First-principles data

formula  symmetry  system  experimental value  theory  volume [Å³ per atom]
GaB12C2  R-3m  +2.4% strain applied along the [0001] axis  -  MACE-MPA-0 (machine-learned potential)  7.9
K2SeBr6 (potassium hexabromoselenate(IV))  Fm-3m  -1% strain applied along the [110] axis  unstrained K2SeBr6 (Fm-3m): volume 30.91 Å³/atom (diffraction)  LDA  28.9